Compound & Symmetry & System & Theory & Remark & ΔE_f [eV per atom] & lab value \\
\hline
TaNi3 & Pmmn & - & LDA & doubtful: it includes the strain energy of another functional's geometry & -0.4 & - \\
K₂AgNbS₄ & Fddd & - & SevenNet-l3i5 (machine-learned potential) & - & -1.0 & - \\
Ta3CN2 & Amm2 & - & PBE & - & -0.9 & - \\
hexagonal Ti₃Sn & - & - & PBEsol & - & -0.4 & - \\
In₃GaN₃As & Pm & - & r2SCAN & - & 0.0 & - \\
ordered BiTa₀.₅Nb₀.₅Se₄ & - & atomically thin sheet & WC & - & -0.5 & - \\
Fe6Co5Ni & Pmmm & - & PBEsol & - & 0.0 & - \\
Cs2HfCl6 & Fm-3m & - & PET-MAD-S 1.6 (machine-learned potential) & - & -2.4 & - \\
Cs₂CrS₂ & Ibam & - & PBEsol & - & -0.9 & - \\
ordered Sn₀.₂₅Ge₀.₅Si₀.₂₅O₂ & Imm2 & - & PBE & doubtful: it includes the strain energy of another functional's geometry & -1.8 & - \\
W₂MoSi₆ & C222 & - & SCAN & doubtful: it includes the strain energy of another functional's geometry & -0.3 & - \\
Al₃PSbAs & Cm & - & PBE & - & -0.4 & - \\
skippenite (Bi2Se2Te) & R-3m & sheet, 1 layer & PET-OMat-S+D3(BJ) (machine-learned potential) & - & -0.2 & - \\
Cu2GaAlO4 & P-6m2 & - & MACE-MPA-0 (machine-learned potential) & - & -1.8 & - \\
ordered Hf₀.₅Ti₀.₅S₂ & P2/m & - & LDA & doubtful: it includes the strain energy of another functional's geometry & -1.5 & - \\
ZnSiN2 & R3m & - & SevenNet-l3i5+D3(BJ) (machine-learned potential) & - & -0.6 & - \\
CaY₂Se₄ & P2/m & - & PET-OMat-S (machine-learned potential) & - & -1.9 & - \\
ordered Ba₀.₅Sr₀.₂₅Ca₀.₂₅NbO₃ & I4/mmm & - & optB86b-vdW & doubtful: it includes the strain energy of another functional's geometry & -3.0 & - \\
B20 nickel monosilicide & P2₁3 & - & LDA & doubtful: it includes the strain energy of another functional's geometry & -0.5 & NiSi (Pnma): formation enthalpy = -85.9 kJ/mol \\
NaBiAsBr & R3m & - & SevenNet-0+D3(BJ) (machine-learned potential) & - & -0.8 & - \\
ordered Sn₀.₇₅Ge₀.₂₅S₂ & I-42m & - & PET-OMat-S+D3(BJ) (machine-learned potential) & - & -0.4 & - \\
HfZrCN & R3m & - & vdW-DF & doubtful: it includes the strain energy of another functional's geometry & -1.6 & - \\
MgAu₂TiGe₂ & R3m & - & RPBE & doubtful: it includes the strain energy of another functional's geometry & -0.3 & - \\
ordered In₀.₄Ga₀.₂Al₀.₄As & R3m & - & LDA & doubtful: it includes the strain energy of another functional's geometry & -0.3 & - \\
ordered In₀.₂Ga₀.₈P₀.₆As₀.₄ & Cm & - & PET-OMAD-S (machine-learned potential) & - & -0.3 & - \\
BiSbTe₃ & P2/m & - & SevenNet-l3i5+D3(BJ) (machine-learned potential) & - & -0.2 & - \\
Ca₂TiRuO₆ & P4/mmm & - & LDA & - & -2.8 & - \\
2H-aluminium nitride & - & - & PBE+D3(BJ) & doubtful: it includes the strain energy of another functional's geometry & -1.5 & formation enthalpy = -1.658 eV/atom (single crystal, 298.15 K, direct nitridation calorimetry) \\
ordered Hf₀.₅Ti₀.₅O₂ & P-42₁m & - & LDA & doubtful: it includes the strain energy of another functional's geometry & -3.6 & HfTiO4 (orthorhombic alpha-PbO2 type, disordered, Pbcn): formation enthalpy = -2034 kJ/mol, or -3.513 eV/atom (powder, 298 K, oxide-melt solution calorimetry with tabulated oxide enthalpies) \\
Zn₄ZrP₂As₂ & P4/mmm & - & PBE & - & -0.3 & - \\
SnGe2N4 & I-42d & - & MACE-MPA-0 (machine-learned potential) & - & 0.1 & - \\
Ta4W2CN5 & Pm & - & PET-OMat-S (machine-learned potential) & - & -0.8 & - \\